Simulation summary

crystal & space group & system & method & remark & result & expt. \\
\hline
tetragonal Ti2CuSb3 & P-4m2, #115 & - & r²SCAN & - & formation energy -0.33 eV per atom & - \\
rhombohedral RbLaSe2 & R-3m, #166 & - & r2SCAN+rVV10 & - & V/N 33.7 Å^3/atom & volume 33.60 Å³/atom (153 K, diffraction) \\
orthorhombic Tl2U2O7 & Imma, #74 & N-on-O substitution (N_O) & r2SCAN, against HSE06's band edges & - & donor CTL below the CB minimum 2.02 eV; EA − EV of the dopant 1.37 eV; trap depth of the deepest defect level, relative to the nearest band edge 1.37 eV & - \\
tetragonal BaLa2PdO5 & P4/mbm, #127 & - & r²SCAN & - & V/N 15.7 Å^3/atom & - \\
strained Si (ε = +0.38%) doped to N_Ga = 2 × 10¹³ cm⁻³ & - & - & VASP (PBEsol) & the next with an even envelope & energy separation to the next level 25.6 meV & - \\
Ba4AuGaSn2 & Amm2 & - & r2SCAN+rVV10 & - & largest atomic magnetic moment 0.02 μ_B; Js 0.01 T; spin polarization ratio at the Fermi energy (absolute value) 9 % & - \\
orthorhombic Hf3Be4H & Imm2, #44 & - & r²SCAN & - & magnetization M 0.00 μB per atom & - \\
Cu3PSe4 & Pmn21 & - & r²SCAN & - & formation energy -0.21 eV per atom & - \\
hexagonal GdPtPb & P-62m, #189 & - & r²SCAN & the magnetic order is undecided & largest atomic magnetic moment 7.09 μ_B; Js 0.00 T; spin polarization ratio at the Fermi energy (absolute value) 0.0 %; lowest energy among non-FM spin configurations, referenced to FM -1 meV per magnetic atom & - \\
tetragonal Ba2Bi & I4/mmm, #139 & - & r2SCAN+rVV10 & - & formation energy -1.01 eV per atom & - \\
Cu with 0.05% Nb, 200 nm grains and Σ5(100) twist boundaries & - & - & PBE segregation energy in McLean's isotherm & - & intragranular solute content Xg 0.015 at% & - \\
monoclinic PdAu2TiO6 & C2/m, #12 & - & DD-r2SCANH with spin-orbit coupling & - & DD-r2SCANH minimum direct gap minus fundamental gap 0.24 eV & - \\